DFT results

formula  symmetry  case  functional  remark  result  experiment
MoWS$_{4}$  P$\bar{6}$m2, #187  -  PBE+D3(BJ)  without LO-TO splitting  ω$_{max}$(Γ) 467 cm^-1  -
W$_{2}$Se$_{3}$S  -  2D sheet, +1% equibiaxial in-plane strain  PW91  -  harmonic average of the effective mass of holes over crystal directions 0.424 m₀  -
CoPd  P63/mmc  -  GGA-PBE  -  DOS within ~0.2 eV of E$_{F}$ 1.003 states/eV per atom; average v$_{F}$ 3.351 10⁵ m/s; near-E$_{F}$ spin polarization -73.65 %; largest on-site spin moment 1.958 Bohr magnetons  CoPd (phase not stated): ordered moment 2 μB (for Co, neutron diffraction)
HfTiNb$_{2}$O$_{8}$  Pmmm, #47  -  PET-OMat-S (machine-learned potential)  -  lowest zone-center optical phonon frequency (negative if imaginary) -138.0 cm^-1  -
wurtzite CdS  P63mc  +2.4% biaxial strain in the (0001) plane, other dimensions held  GGA-PBEsol  -  strain energy per atom 10.63 meV atom⁻¹; direction-averaged in-plane stress σ$_{ip}$ (positive for tension) 3.023 GPa  -
CaAl2ZrO6  P4/mmm  -  PW91  -  electron band mass 0.62 m₀  -
Ti2CuAl  P4/mmm  +0.5% biaxial strain in the (001) plane  GGA-PBEsol  -  DOS within ~0.2 eV of E$_{F}$ 0.974 states/eV per atom  -
MoWTeSe$_{3}$  P1, #1  +2% [001] uniaxial strain, lateral dimensions fixed  rVV10  doubtful: it relaxed to a cell whose proportions differ from the given one's by over 8%  electron band mass 0.72 m₀  -
NbVHf$_{2}$O$_{8}$  Pmm2, #25  -  GGA-PBEsol  -  formation energy from the elements -3.03 eV/atom  -
Zr$_{2}$SSe$_{3}$  P3m1, #156  -  PBE+D3(BJ)  without LO-TO splitting  ω$_{max}$(Γ) 311 cm^-1  -
SnTaHfO$_{6}$  Imm2, #44  -  SevenNet-0 (machine-learned potential)  -  average volume per atom 11.4 Å³ per atom  -
In$_{2}$Sc$_{5}$N$_{7}$  I4/mmm, #139  -1.5% equibiaxial strain in (001)  GGA-PBEsol  -  strain energy per atom 7.421 meV atom⁻¹; direction-averaged in-plane stress σ$_{ip}$ (positive for tension) -6.851 GPa  -
Sn$_{3}$ZrO$_{8}$  P2, #3  -  GGA-PBE  -  formation energy from the elements -2.03 eV/atom  -
Ga$_{4}$Fe  Im$\bar{3}$m, #229  -  r²SCAN  doubtful  DOS within ~0.4 eV of E$_{F}$ 0.696 states/eV per atom  -
Co$_{2}$NiS$_{4}$  Fd$\bar{3}$m, #227  -  GGA-PBE  doubtful: it includes the strain energy of another functional's geometry  formation energy from the elements -0.46 eV/atom  -
AlIn$_{4}$P$_{3}$As$_{2}$  R3m, #160  -0.8% equibiaxial strain in (0001)  GGA-PBE  -  average volume per atom 26.1 Å³ per atom  -
FeKTe$_{2}$  C2/c, #15  +3% biaxial strain in (010), no Poisson relaxation  PBE+U  -  largest on-site spin moment 3.543 Bohr magnetons  -
AlIn$_{2}$BAs$_{4}$  Cm, #8  -  r²SCAN  -  average volume per atom 23.0 Å³ per atom  -
SnTiCd$_{2}$O$_{6}$  R3, #146  -  r²SCAN  -  calculated lowest direct band-gap energy E$_{dir}$ 2.940 eV  -
MgAgAs-type PtTiGe  -  -  RPBE  -  lowest zone-center optical phonon frequency (negative if imaginary) 185.9 cm^-1  -
Pt$_{3}$SSe$_{5}$  P3m1, #156  +1% equibiaxial strain in (0001)  DFT-LDA  -  average volume per atom 19.1 Å³ per atom  -
AlVRe2  F-43m  -1.5% uniaxial strain along [001]  GGA-PBE  -  calculated electronic band gap 0.00 eV  -
GaIn$_{2}$YN$_{4}$  I4/mmm, #139  -  r²SCAN  -  formation energy from the elements -0.44 eV/atom  -
TaTiSr$_{2}$O$_{6}$  P4/mmm, #123  -  GGA-PBE  -  formation energy from the elements -3.19 eV/atom  -
SnGaMo$_{3}$Zr$_{3}$  R3, #146  under 9 GPa  r2SCAN+rVV10  -  DOS within ~0.2 eV of E$_{F}$ 0.981 states/eV per atom  -
TiZrPb$_{2}$O$_{6}$  P4mm, #99  -  PBE+U  -  average volume per atom 14.2 Å³ per atom  -
ZrO$_{2}$  P3$_{1}$21, #152  -  GGA-PBE  -  formation energy from the elements -3.19 eV/atom  ZrO2 (monoclinic, P21/c): formation enthalpy -261.5 kcal/mol (298 K)
CO$_{2}$  P6$_{2}$22, #180  -  HSE06+D3(BJ)-ATM  -  calculated lowest direct band-gap energy E$_{dir}$ 8.703 eV  -
rocksalt MgO  -  +4.5% equibiaxial strain in (111)  HSE06@PBE  -  calculated electronic band gap 5.48 eV  unstrained MgO (Fm-3m): band gap 7.77 eV (reflectance)
AuCuO$_{2}$  R$\bar{3}$m, #166  -  GGA-PBE  -  DOS within ~0.2 eV of E$_{F}$ 0.498 states/eV per atom; average v$_{F}$ 3.221 10⁵ m/s  -
Mo$_{2}$SeS$_{3}$  -  2D sheet  GGA-PBE  -  electron affinity χ 4.12 eV  -
Cu$_{2}$Sr$_{2}$SiGe  Pmm2, #25  -  GGA-PBE  -  DOS within ~0.2 eV of E$_{F}$ 0.577 states/eV per atom  -